First-principles data

According to PET-OMAD-S+D3(BJ) (machine-learned potential), MgHg2Zn3Te6 in P3m1 (-1.2% uniaxial strain along [0001]) has an energy relative to the unstrained cell of 0.912 meV/atom and a uniaxial stress, positive in tension of -0.815 GPa.
At the LDA level, CaPtCuGe$_2$ in I$\bar{4}$m2 shows a calculated band gap of 0.0 eV.
According to r2SCAN, K2AuCuSe2 in C2/m (remark: without LO-TO splitting) has a top optical phonon of 312 cm⁻¹.
At the PBEsol level, W$_2$N in P6$_3$/mmc (+4.5% biaxial strain in the (10-10) plane) shows a lowest optical phonon at the zone centre (negative if imaginary) of 47.31 cm⁻¹.
According to HSE06, Zr$_2$O in Pnnm has a density of states within about 0.2 eV of the Fermi level of 0.280 states/eV per atom.
At the r2SCAN level, thortveitite (Sc$_2$Si$_2$O$_7$) shows a bulk modulus of 172 GPa.
According to r2SCAN, Cd$_4$ZnSe$_2$Te$_3$ in R3m has a density of 5.591 g/cm³, a mean distance to the nearest neighbour of 2.704 Å, a lattice constant a of 4.450 Å, a lattice constant c of 54.85 Å and a mean distance from the Cd site to its 4 nearest neighbours of 2.759 Å.
At the MACE-MPA-0 (machine-learned potential) level, LuZrN$_2$ in R$\bar{3}$m shows an elastic constant C44 of 164.9 GPa, a Poisson's ratio (Hill average) of 0.198, a longitudinal speed of sound in a polycrystal of 6.652 km/s, a transverse speed of sound in a polycrystal of 4.083 km/s and an elastic Debye temperature of 576.5 K.
According to r2SCAN, MgSi$_2$O$_5$ in Cmcm (remark: doubtful: two programs disagree under PBEsol) has a lattice constant a of 3.188 Å and a lattice constant b of 9.897 Å.
At the PBEsol level, cubic BaF$_2$ (-2% biaxial strain in the (001) plane) (remark: without LO-TO splitting) shows a top optical phonon of 258 cm⁻¹. When unstrained BaF2 (fluorite, Fm-3m) is measured, the highest zone-centre phonon is 240.9 cm⁻¹ (single crystal, 300 K, Raman spectroscopy).
According to WC, Y6AlGaN2 in Fm-3m has a density of states within about 0.4 eV of the Fermi level of 0.387 states/eV per atom.
According to LDA, Cd2B in P-3m1 has a density of states within about 0.2 eV of the Fermi level of 0.317 states/eV per atom.
At the PBEsol level, KCdP in P$\bar{6}$m2 (remark: without LO-TO splitting) shows a top optical phonon of 282 cm⁻¹.
At the PBEsol level, SrGeP$_2$O$_8$ in C2/m (+1% uniaxial strain along [010], other dimensions held) shows a calculated band gap of 4.2 eV.
At the PBEsol level, K$_2$NbBiO$_6$ in Fm$\bar{3}$m shows a bulk modulus of 148 GPa.
At the N12 level, CuBC$_4$N$_4$ in P$\bar{4}$3m (+2.4% biaxial strain in the (111) plane) shows a volume of 16 Å³ per atom.
According to HSE06, PtNi$_5$ in P$\bar{6}$m2 (-1.5% biaxial strain in the (0001) plane) (remark: doubtful: the run may have ended in a false, metastable or unconverged electronic or spin state) has an energy relative to the unstrained cell of 75.74 meV/atom.
According to r2SCAN, rock-salt SnTe (+3% uniaxial strain along [110]) has an energy relative to the unstrained cell of 5.035 meV/atom and a uniaxial stress, positive in tension of 1.667 GPa.
At the rev-vdW-DF2 level, MoNb$_5$N$_6$ in P$\bar{6}$2m shows a volume of 11 Å³ per atom.
At the SOGGA11 level, Nb3GaC2 in P63/mmc shows a density of states within about 0.4 eV of the Fermi level of 0.348 states/eV per atom.
At the MACE-MPA-0 (machine-learned potential) level, BaCa$_4$Bi$_2$O$_2$ in Pmm2 shows an energy of formation of -1.8 eV per atom.
At the PBEsol level, HfTiN$_2$O in I4mm shows a calculated smallest direct gap of 1.351 eV.
At the SevenNet-l3i5 (machine-learned potential) level, Mg$_2$InRu$_3$Ir$_3$Sn$_3$ in Imm2 shows a bulk modulus of 142 GPa.
According to HSE12s, MgZnGe$_2$P$_4$ in I$\bar{4}$ (on the lattice of MgCdGe2P4) has a calculated band gap of 1.8 eV.